First-principles data

Compound  Symmetry  System  Method  Remark  Result  measured
trigonal LiTi3S6  P-3m1  +3% biaxial strain in the (0001) plane  r2SCAN  -  density of states within about 0.2 eV of the Fermi energy 0.450 states/eV per atom  -
trigonal In2NSb  P3m1  -  SevenNet-l3i5 (machine-learned potential)  -  ΔHf 0.30 eV atom⁻¹  -
FeMn  P4/mmm  -  PBEsol  doubtful  volume 10.1 Å³/atom  -
trigonal MgZnSSe  P3m1  -  PBE  -  average electron effective mass 0.18 m_e  -
orthorhombic TiTaMoAl9  Fmm2  -  MACE-MPA-0 (machine-learned potential)  -  volume 15.2 Å³/atom  -
tetragonal NaLaMo2O8  I-4  at 4 GPa  HSE06@PBE  -  calculated minimum direct band gap 5.320 eV  -
hexagonal InGaSeTe  P-6m2  -  PBE+D3(BJ)  -  lowest q = 0 optical phonon frequency ν_opt (minus sign if imaginary) 18.76 cm-1  -
hexagonal HfTi3AlN3  P-6m2  +2% uniaxial strain along [11-20]  PBE  -  density of states within about 0.4 eV of the Fermi energy 0.293 states/eV per atom  -
L12 PdCu3  Pm-3m  -  r2SCAN  without LO-TO splitting  highest phonon wavenumber at q = 0 (without LO–TO splitting) 244 cm-1  -
trigonal Sc2InN3  P-3m1  -  PBEsol  -  crystallographic density Dx 5.859 g/cm^3; mean distance to the closest neighbouring atom 2.249 Å  -
zinc-blende ZnS  F-43m  -  r2SCAN  -  volume 19.5 Å³/atom  volume = 19.78 Å³/atom (diffraction)
orthorhombic Fe2Pt3PdNi2  Pmm2  -1.6% uniaxial strain along [001]  MACE-MPA-0 (machine-learned potential)  -  volume 13.7 Å³/atom  -